DFT results

- trigonal MgPbSe₂ in P3̄m1, trigonal: PET-OMAD-S (machine-learned potential) volume per atom 24 Å3/atom
- trigonal PdTe₂ in P3̄m1, trigonal: DFT-PBEsol volume per atom 24 Å3/atom; vs experimental value: volume 23.90 Å³/atom (113 K, diffraction)
- monoclinic ordered SrSb₀.₅As₂.₅ in Cm, monoclinic: HISS volume per atom 27 Å3/atom
- La3Ag in P4/mmm: DFT-r2SCAN volume per atom 32 Å3/atom
- tetragonal Au₂Ni₂SnSb in I4mm, tetragonal: DFT-r2SCAN volume per atom 18 Å3/atom
- orthorhombic ordered Ga₀.₅Al₀.₅As in Pmm2, orthorhombic: GFN1-xTB (tight binding) volume per atom 23 Å3/atom
- trigonal MgZn₂Te₃ in P3m1, trigonal: PET-OMat-S (machine-learned potential) volume per atom 31 Å3/atom
- TlCu3O2 in P2: DFT-r2SCAN volume per atom 16 Å3/atom
- paramontroseite VO₂, under biaxial strain of +1% in the (001) plane: optPBE-vdW volume per atom 11 Å3/atom; vs experimental value: unstrained VO2 (Pnma): volume 11.21 Å³/atom (diffraction)
- rhombohedral NbBTe in R3̄m, rhombohedral: r2SCAN+D3(BJ)-ATM volume per atom 17 Å3/atom
- hexagonal LaSH in P6̄m2, hexagonal: rSCAN volume per atom 18 Å3/atom
- monoclinic BaSiSe₃ in C2/m, monoclinic: DFT-PBEsol volume per atom 28 Å3/atom
- tetragonal BaMg₂Cu₂ in I4/mmm, tetragonal: DFT-r2SCAN volume per atom 24 Å3/atom
- cubic CdAu₂Sn in Fm3̄m, cubic: DFT-r2SCAN volume per atom 20 Å3/atom
- InSbCl6 in P312: BEEF-vdW volume per atom 31 Å3/atom
- rhombohedral Cu₂ScAlO₄ in R3̄m, rhombohedral, superlattice, 1/1 stacking: DFT-r2SCAN volume per atom 11 Å3/atom